First-principles data

| compound | space group | case | experiment | theory | result |
|---|---|---|---|---|---|
| monoclinic TaMn2S6 | C2/m, No. 12 | neutral H interstitial defect, 27-atom cell | - | r2SCAN+rVV10 | DOS near EF (about ±0.4 eV) 0.351 states/eV per atom; spin polarization near the Fermi level -28.88 %; total magnetic moment per cell 14.53 Bohr magnetons; largest local magnetic moment (spin contribution) 2.823 Bohr magnetons |
| monoclinic InGaN2 | Pm, No. 6 | - | In0.5Ga0.5N (alloy, wurtzite, P63mc): band gap = 1.75 eV (film, 295 K, optical absorption) | hybrid DFT (HSE06) | theoretical width of the largest electronic gap close to EF 1.302 eV; theoretical electronic gap between occupied and empty levels 1.302 eV |